Computed values

We ran HSE06 on Cs2PdI6 (I4/mmm) and found that its computed smallest direct gap is 1.523 eV.

When InN2Sc (#123) is calculated with MS2, the mean electron mass is 0.11 m_e.

When NSc (#187) is calculated with LAK, the volume is 12 Å³/atom. Measurements on NSc (Fm-3m) find a volume of 11.39 Å³/atom (diffraction).

We ran PET-OMat-S (machine-learned potential) on a sheet of MgCdCl4 and found that its energy of formation is -1.7 eV/atom.

When GeSiV (#22) (+2.4% biaxial strain in the (010) plane) is calculated with PBE, the lattice constant a is 4.797 Å, the lattice constant b is 8.160 Å, the lattice constant c is 8.751 Å, the density is 5.881 g/cm³, the mean distance to the nearest neighbour is 2.581 Å and the shortest distance from Ge to its first shell of neighbours is 2.575 Å.

When C4CdN4S4Zn (#82) is calculated with PBEsol, the lattice constant a is 11.03 Å, the lattice constant c is 4.680 Å, the density is 2.393 g/cm³, the mean distance to the nearest neighbour is 1.459 Å, the shortest distance from C to its first shell of neighbours is 1.175 Å and the longest distance from C to its first shell of neighbours is 1.175 Å. Experiment gives it a = 11.135, c = 4.376 Å (X-ray diffraction).

When Al4AsP3 (#6) is calculated with GFN1-xTB (tight binding), the lowest optical phonon at the zone centre (negative if imaginary) is 68.41 cm⁻¹.

When ClFPb (#194) (+0.5% uniaxial strain along [0001]) is calculated with PBEsol, the volume is 20 Å³/atom. When unstrained ClFPb (P4/nmm) is measured, the volume is 20.31 Å³/atom (diffraction).

We ran MACE-MPA-0 (machine-learned potential) on BaSeS (Cc) and found that its shear modulus (Hill average) is 10.97 GPa and its Young's modulus (Hill average) is 29.41 GPa.

We ran PET-OMat-S (machine-learned potential) on Al2GaN4Sc (#99) and found that its lowest optical phonon at the zone centre (negative if imaginary) is 138.2 cm⁻¹.

We ran PBEsol on FeNi6Pt (#225) (-0.75% biaxial strain in the (001) plane) and found that its volume is 11 Å³/atom.

When CNSc6Y2 (#225) (on the lattice of Sc6In2CN) is calculated with PBE, the mean distance to the nearest neighbour is 2.427 Å and the mean distance from the Y site to its 12 nearest neighbours is 3.189 Å.

We ran vdW-DF-C09 on GeO8Si3 (#12) and found that its computed band gap is 3.4 eV.

When LuGaO3 (I4/mcm) is calculated with MACE-MPA-0 (machine-learned potential), the energy of formation is -2.7 eV/atom.

We ran PBEsol on Ba2O6SnZr (#87) and found that its lattice constant a is 5.869 Å, its lattice constant c is 8.302 Å, its density is 6.742 g/cm³ and its mean distance to the nearest neighbour is 2.240 Å.

When Ba2InO6Ta (#123) is calculated with HSE06@PBE, the computed smallest direct gap is 3.862 eV.

When Cr4KSb12 (#204) is calculated with PBE, the volume is 26 Å³/atom.

When HfTe2 (#164) is calculated with rev-vdW-DF2 (remark: without LO-TO splitting), the top optical phonon is 177 cm-1.

We ran GW (G0W0 from PBE) on O4SiSn (#65) and found that its computed band gap is 3.8 eV.

When AsAu2O8P (#5) is calculated with PBE, the computed smallest direct gap is 1.736 eV.

When Sn2PbSi (Pmm2) (-1.5% biaxial strain in the (001) plane) is calculated with PBEsol+D3(BJ) (remark: doubtful), the density of states within about 0.2 eV of the Fermi level is 0.137 states/eV per atom.

We ran PET-MAD-S 1.6+D3(BJ) (machine-learned potential) on Al3GaIn2N6 (#8) (-2.4% uniaxial strain along [100]) and found that its energy relative to the unstrained cell is 5.381 meV/atom and its uniaxial stress, positive in tension is -5.992 GPa.

When S5Te3W4 (#6) is calculated with vdW-DF-cx (remark: doubtful), the mean electron mass is 0.59 m_e.

We ran PET-OMAD-S (machine-learned potential) on Ga2InP3 (#156) (-3.6% biaxial strain in the (11-20) plane, other dimensions held) (remark: without LO-TO splitting) and found that its top optical phonon is 401 cm-1.

When MgO2Zn (#166) (+2.4% biaxial strain in the (0001) plane) is calculated with HSE06@PBE, the computed smallest direct gap is 4.462 eV. In experiments on MgO2Zn (alloy, P63mc), the band gap is 4.5 eV (film).

When a 2D sheet of C (+0.5% biaxial strain in its plane) is calculated with r²SCAN, the mean distance to the nearest neighbour is 1.425 Å, the height between the outermost atoms is 0.000 Å, the shortest distance from C to its first shell of neighbours is 1.425 Å and the longest distance from C to its first shell of neighbours is 1.425 Å.

When a 2D sheet of PbS2Se2Sn3 (+1.5% biaxial strain in its plane) is calculated with PBE (remark: doubtful), the ionization energy is 4.5 eV.

We ran PBE on AuCo2Mn (#25) and found that its energy of formation is 0.1 eV/atom.

When Br6CsPb2Rb (#123) is calculated with PBE, the mean electron mass is 0.23 m_e.

When Co3AlB (Pm-3m) is calculated with PET-OMat-S (machine-learned potential), the energy of formation is -0.3 eV/atom.

When Ga2In3P5 (#160) (-0.75% uniaxial strain along [11-20]) is calculated with PBEsol, the lattice constant a is 4.030 Å, the lattice constant c is 49.65 Å, the density is 4.579 g/cm³, the mean distance to the nearest neighbour is 2.435 Å, the shortest distance from P to its first shell of neighbours is 2.349 Å and the longest distance from P to its first shell of neighbours is 2.545 Å.

We ran PBEsol on Nb2O5 (Pbam) (+1% uniaxial strain along [010], other dimensions held) (remark: without LO-TO splitting) and found that its top optical phonon is 977 cm-1. When unstrained Nb2O5 (H, P2/m) is measured, the highest zone-centre phonon is 995 cm⁻¹ (298 K).